Simulation summary

When 6H-silicon carbide (starting from P63mc structure 2) is calculated with EDIP (force field), the cell volume per atom is 10.4 Å^3/atom. Measurements on it find a volume of 10.36 Å³/atom (6-layer polytype, diffraction). When ordered Cd0.5Zn0.5S in P3m1, no. 156 ((0001) biaxial strain, ε = +1.5%) is calculated with GLLB-SC, the electron effective mass m* is 0.18 m_e.